When unstrained InSb (sphalerite, F-43m) is measured, the band gap is 0.17 eV (300 K, direct). PBEsol0 predicts that wurtzite InSb (space group P63mc) (+1.6% biaxial strain in the (0001) plane) has a calculated min. direct gap of 0.595 eV.
PBE gives tetragonal Zr3GeO8 (space group I-42m) (+2.4% biaxial strain in the (001) plane) a calculated min. direct gap of 3.953 eV.
HSE06 predicts that tetragonal CaPbHf2O6 (space group P4/mmm) has a calculated min. direct gap of 4.659 eV.
GW (G₀W₀@PBE) gives marcasite-type OsP2 (space group Pnnm) (+1.6% uniaxial strain along [010], other dimensions held) a calculated min. direct gap of 1.087 eV.
vdW-DF-cx predicts that In2Ga6Se5S3 (space group P3m1) (-2.25% biaxial strain in the (0001) plane) has a calculated min. direct gap of 1.212 eV.
When SrHfO3 (Pnma) is measured, the band gap is 6.1 eV (film, spectroscopic ellipsometry). GW (G₀W₀@PBE) predicts that cubic SrHfO3 (space group Pm-3m) (at 4 GPa) has a calculated min. direct gap of 5.857 eV.
When unstrained BeO (wurtzite, P63mc) is measured, the band gap is 10.5 eV (approximate value). PBE predicts that wurtzite BeO (space group P63mc) (-1.5% uniaxial strain along [0001]) has a calculated min. direct gap of 7.711 eV.
HSE06@PBE gives cubic perovskite KMgF3 (+2% biaxial strain in the (001) plane) a calculated min. direct gap of 9.586 eV.
When SiO2 (P42/mnm) is measured, the optical gap is 8.75 eV (single crystal, 290 K, optical absorption threshold). r2SCAN+D3(BJ) predicts that α-quartz SiO2 (space group P3221) has a calculated min. direct gap of 6.836 eV.
PBE0@PBE predicts that Cd5S4Se (space group Cm) (+3% biaxial strain in the (010) plane) has a calculated min. direct gap of 2.152 eV.
HSE06@PBE predicts that Al4Se3S (space group P3m1) (-0.8% biaxial strain in the (0001) plane) has a calculated min. direct gap of 3.135 eV.
As measured, MgSiN2 (Pna21) has a smallest direct gap of 6.35 eV (film, optical transmittance). LDA gives chalcopyrite MgSiN2 (-3.6% biaxial strain in the (001) plane, other dimensions held) a calculated min. direct gap of 3.636 eV.
HSE06@PBE gives monoclinic ordered Mg0.375Cd0.625O (space group Pm) (on the lattice of Mg3Zn5O8) a calculated min. direct gap of 1.998 eV.
HSE06@PBE predicts that a two-dimensional crystal of As2S3 has a calculated min. direct gap of 3.085 eV.
HSE06@PBE gives cubic CaZrO3 (space group Pm-3m) a calculated min. direct gap of 5.635 eV.
r2SCAN gives rhombohedral InAlPAs (space group R3m) (on the lattice of InAlPSb) a calculated min. direct gap of 0.571 eV.
Experimentally, GaN (wurtzite, P63mc) has a band gap of 3.44 eV (300 K). PBE0@PBE gives hexagonal GaN (space group P-6m2) a calculated min. direct gap of 3.537 eV.
GW (G₀W₀@PBE) predicts that cubic Li2Se (space group Fm-3m) (at 4 GPa) has a calculated min. direct gap of 5.543 eV.
Experiment gives Si (phase not stated) a smallest direct gap of 3.4 eV (4 K). HSE06 predicts that hexagonal diamond Si (space group P63/mmc) has a calculated min. direct gap of 1.805 eV.
rSCAN gives Ga4TeSe2S (space group Cm) a calculated min. direct gap of 0.955 eV.
PBE gives tetragonal CsNaPb2Br6 (space group P4/mmm) (on the lattice of CsNaPb2I6) a calculated min. direct gap of 2.063 eV.
HSE06@PBE predicts that orthorhombic K2GeAs2 (space group Ibam) (+2% biaxial strain in the (001) plane) has a calculated min. direct gap of 1.620 eV.
As measured, AlP (F-43m) has a smallest direct gap of 3.6 eV (298 K). GW (G₀W₀@PBE) gives B3 AlP a calculated min. direct gap of 3.963 eV.
HSE06 gives MgCdSTe (space group P3m1) (+2% biaxial strain in the (0001) plane) a calculated min. direct gap of 1.559 eV.
HSE06 predicts that monoclinic HfPtS4 (space group P2/m) (+1% biaxial strain in the (100) plane) has a calculated min. direct gap of 1.872 eV.
Experiment gives unstrained Cu2O (Pn-3m) a band gap of 2.17 eV (300 K, direct). RPBE gives Cu2O (space group Pn-3m) (+2.4% biaxial strain in the (001) plane, other dimensions held) a calculated min. direct gap of 0.238 eV.
GLLB-SC gives orthorhombic Ga2AlAs3 (space group Imm2) (-0.8% uniaxial strain along [010]) a calculated min. direct gap of 1.343 eV.
In the lab, unstrained Sr2InTaO6 (P21/c) shows a band gap of 3.84 eV (powder, diffuse reflectance). PBEsol gives monoclinic Sr2InTaO6 (space group C2/m) (+3% biaxial strain in the (100) plane, other dimensions held) a calculated min. direct gap of 3.519 eV.
HSE06@PBE predicts that MgCd3Zn2S6 (space group P3m1) has a calculated min. direct gap of 2.396 eV.
PBEsol gives monoclinic Na2MgGeO4 (space group C2/m) (-3% biaxial strain in the (001) plane) a calculated min. direct gap of 3.018 eV.
r2SCAN gives a two-dimensional crystal of MoTe4Br (+2% uniaxial strain in its plane, at right angles to a shortest lattice vector, other dimensions held) a calculated min. direct gap of 1.350 eV.
Experiment gives MgZn2O3 (alloy, P63mc) a band gap of 3.99 eV (film, optical transmission). HSE06@PBE gives trigonal MgZn2O3 (space group P3m1) a calculated min. direct gap of 3.154 eV.